Simulation summary

Compound; Space group; System; Method; Remark; Result; lab value
NiK2H4; I4/mmm, tetragonal; at the lattice parameters of Rb2NiH4; HSE; -; calculated E_gap 2.89 eV; -
Al4Ba; I4/mmm, tetragonal; -0.75% biaxial strain parallel to (001); GGA-PBEsol; without LO-TO splitting; ω_max(Γ) 343 1/cm; -
Mg3Au2Zn; Cmmm; -3% uniaxial strain along [010]; SevenNet-l3i5 (machine-learned potential); -; cell volume per atom 17.9 Å³ per atom; -
rock-salt ScSe; Fm-3m, cubic; -; GW (G0W0@PBEsol); -; calculated E_gap 0.00 eV; -
Zr2Y2Se7; C2/m, monoclinic; -; HSE; -; enthalpy of formation -1.66 eV per atom; -
Ga2NiBa; Cmcm, orthorhombic; sheared by +2.25% between the [001] and [010] axes; GGA-PBEsol; -; "electronic density of states near the Fermi level (within about 0.2 eV) 0.598 states/eV per atom; strain energy per atom 0.777 meV atom⁻¹; tangential stress 0.529 GPa"; -
Ni3Zn2Sn; P-3m1; -; LDA; -; electronic density of states near the Fermi level (within about 0.2 eV) 0.504 states/eV per atom; -
Cs2InBiI6; Fm-3m; -; HSE; -; cell volume per atom 50.6 Å³ per atom; -
CuY2Ge6; Amm2, orthorhombic; -; PET-OMat-S (machine-learned potential); -; cell volume per atom 19.8 Å³ per atom; -
Cu3SbSe4; Pmm2, orthorhombic; -; GGA-PBEsol; -; cell volume per atom 22.3 Å³ per atom; Cu3SbSe4 (I-42m): volume = 22.59 Å³/atom (diffraction)
TiAu2K2Se4; C222, orthorhombic; at the lattice parameters of K2Ag2TiSe4; r²SCAN; -; "optical absorption threshold at 10 per micron 2.007 eV; reflectance at 589 nm 31.52 %; index of refraction at 589 nm 3.407; k at 589 nm 0.693; index of refraction at 193 nm 2.062; k at 193 nm 1.281"; -
Ir2Mo5Nb; P-4m2, tetragonal; -; MS1; -; electronic density of states near the Fermi level (within about 0.2 eV) 1.080 states/eV per atom; -
Fe2LaGe; P6_3/mmc, hexagonal; -; HSE; doubtful: the cell isn't fully relaxed; enthalpy of formation -0.17 eV per atom; -
Zn3La4; R-3, rhombohedral; -; SCAN+rVV10; -; electronic density of states near the Fermi level (within about 0.4 eV) 1.048 states/eV per atom; -
ScLaO3; Imma, orthorhombic; -; LDA; doubtful: it includes the strain energy of another functional's geometry; enthalpy of formation -3.89 eV per atom; -
Sn3TaSSe7; P3m1, trigonal; -0.5% biaxial strain parallel to (0001); BEEF-vdW; -; "electronic density of states near the Fermi level (within about 0.4 eV) 0.241 states/eV per atom; strain energy per atom 0.484 meV atom⁻¹; mean in-plane stress σ_∥ (positive = tensile) -0.577 GPa"; -
Sb3S3O2; I4/mmm, tetragonal; -1.5% biaxial strain parallel to (001); r2SCAN+D3(BJ); doubtful: the gap is so narrow that the bands may be crossed or inverted; calculated E_gap 0.11 eV; -
MnSi; Pm-3m, cubic; -; revTPSS; -; "electronic density of states near the Fermi level (within about 0.2 eV) 0.970 states/eV per atom; mean carrier speed at the Fermi energy 3.954 10⁵ m/s"; -
TiZr3Se8; P-43m, cubic; -; HSE12; -; calculated E_gap 1.32 eV; -
TiScNa2Se4; P2/m, monoclinic; -; LAK; doubtful: it includes the strain energy of another functional's geometry; enthalpy of formation -1.53 eV per atom; -
CoCu4In; F-43m; -; r²SCAN; doubtful: the cells may be in different spin or electronic states, so their differences needn't come from the stated change; net spin moment 0.29 μB per atom; -
SiAs2O7; P6_3/m, hexagonal; -; SCAN; -; calculated E_gap 4.10 eV; -
PdNiInSn; P4mm; -; HSE; -; calculated E_gap 0.00 eV; -
C32H26N2O4; P-1; -; HSE06+D3(BJ); doubtful: the cell isn't fully relaxed; calculated E_gap 1.50 eV; -